First-principles data

Task: estimate the r2SCAN result for MgCuPtZn3 (Amm2).
Answer: density 8.615 g/cm³, mean distance to the nearest neighbour 2.577 Å, mean distance from Pt to its 6 nearest neighbours 2.575 Å and mean distance from Cu to its 6 nearest neighbours 2.555 Å

Task: estimate the r2SCAN result for YRb2SbTe4 (No. 10).
Answer: density 4.903 g/cm³, mean distance to the nearest neighbour 3.246 Å, lattice constant a 7.878 Å, lattice constant b 4.520 Å, lattice constant c 8.870 Å and β of the conventional cell 107.0 °

Task: estimate the HSE06 result for Cd4ZnS2Te3 (No. 160).
Answer: density 5.338 g/cm³, mean distance to the nearest neighbour 2.604 Å, lattice constant a 4.385 Å, lattice constant c 53.91 Å and mean distance from the Zn site to its 4 nearest neighbours 2.596 Å

Q: What does r2SCAN give for vanadium gallium antimonide (V6GaSb) (No. 200)?
A: The density is 7.278 g/cm³, the mean distance to the nearest neighbour is 2.445 Å, the lattice constant a is 4.841 Å and the mean distance from the Ga site to its 12 nearest neighbours is 2.692 Å.

Q: What does HSE06+D3 give for rhodium aluminum iodide (RhAlI6) (No. 5)?
A: The density is 5.290 g/cm³, the mean distance to the nearest neighbour is 2.669 Å, the lattice constant a is 6.873 Å, the lattice constant b is 11.90 Å, the lattice constant c is 7.175 Å and the β of the conventional cell is 107.4 °.

Task: estimate the HSE06+D3 result for H (I4/mmm) (at 2 GPa).
Answer: density 0.222 g/cm³
Measurements on H2 (solid, P63/mmc) at ambient pressure find a density of 0.0871 g/cm³ (solid at melting point).

Task: estimate the r2SCAN result for TiVW2 intermetallic (No. 216).
Answer: density 12.67 g/cm³, mean distance to the nearest neighbour 2.708 Å, lattice constant a 6.253 Å and mean distance from the Ti site to its 8 nearest neighbours 2.708 Å

Q: What does r2SCAN give for TaRuIrCu intermetallic (No. 47)?
A: The density is 15.70 g/cm³, the mean distance to the nearest neighbour is 2.669 Å, the lattice constant a is 3.600 Å, the lattice constant b is 3.941 Å, the lattice constant c is 4.009 Å and the mean distance from the Cu site to its 12 nearest neighbours is 2.725 Å.

Task: estimate the r2SCAN result for AlMgAsO (No. 29).
Answer: density 3.551 g/cm³, mean distance to the nearest neighbour 2.039 Å, lattice constant a 6.262 Å, lattice constant b 7.087 Å, lattice constant c 5.993 Å and mean distance from Al to its nearest neighbour 1.826 Å

Task: estimate the r2SCAN result for NaMgSb (P4/nmm).
Answer: density 3.415 g/cm³, mean distance to the nearest neighbour 2.987 Å, lattice constant a 4.644 Å, lattice constant c 7.622 Å and mean distance from the Na site to its 9 nearest neighbours 3.469 Å
Experimentally, NaMgSb (P4/nmm) has a = 4.653, c = 7.64 Å (diffraction).

Task: estimate the HSE06 result for Al3GaP3Sb (No. 38).
Answer: density 3.376 g/cm³, mean distance to the nearest neighbour 2.407 Å, lattice constant a 3.987 Å, lattice constant b 7.990 Å, lattice constant c 11.28 Å and mean distance from the Sb site to its 4 nearest neighbours 2.565 Å

Q: What does r2SCAN give for Mo (Fddd)?
A: The density is 10.02 g/cm³, the mean distance to the nearest neighbour is 2.639 Å, the lattice constant a is 2.639 Å, the lattice constant b is 5.429 Å, the lattice constant c is 8.882 Å and the mean distance from the Mo site to its 10 nearest neighbours is 2.809 Å.
As measured, Mo (bcc, Im-3m) has a density of 10.2 g/cm³ (298 K).